Simulation summary

| Formula | Space group | experimental value | Functional | Remark | Formation enthalpy [eV per atom] |
|---|---|---|---|---|---|
| Ru3Pt | Pmm2 | - | r2SCAN | - | 0.0 |
| ZrLiSiAs | P4/nmm, #129 | - | PBEsol | - | -0.9 |
| Pt5NiSi3 | Amm2 | - | MACE-MPA-0 (machine-learned potential) | - | -0.6 |
| cubic perovskite cesium thallium trichloride | Fm-3m, #225 | - | PBEsol | - | -1.6 |
| Sr2CoWS6 | Fm-3m, #225 | - | PBE | - | -0.8 |
| Ta2Nb2CN3 | P4/mmm, #123 | - | r2SCAN | - | -1.0 |
| ferroelectric orthorhombic zirconia | - | ZrO2 (phase not stated): formation enthalpy -1090 kJ/mol, or -3.77 eV/atom | LDA | doubtful: it includes the strain energy of another functional's geometry | -3.9 |
| HfGeO4 | P-4m2 | - | MS2 | doubtful: it includes the strain energy of another functional's geometry | -2.4 |
| K2TaNbO6 | R3m, #160 | - | MACE-MPA-0 (machine-learned potential) | - | -2.7 |
| Zn2SSe | P3m1 | - | MACE-MPA-0 (machine-learned potential) | - | -0.8 |
| HfTi2ZrSi4 | Pmmm | - | LAK | doubtful: it includes the strain energy of another functional's geometry | -0.4 |
| chalcopyrite MgSnAs2 | - | - | PBEsol | - | -0.3 |
| ScBiAl2O6 | R3, #146 | - | PBE | - | -2.6 |
| AuCuV2S4 | P-6m2, #187 | - | PET-OMat-S (machine-learned potential) | - | -0.6 |
| InCuSn2 | P-6m2, #187 | - | PET-OMat-S (machine-learned potential) | - | 0.0 |
| PtNi | R-3m, #166 | PtNi (P4/mmm): formation enthalpy -19 kJ/mol (298 K, calorimetry) | rVV10 | doubtful: it includes the strain energy of another functional's geometry | 0.0 |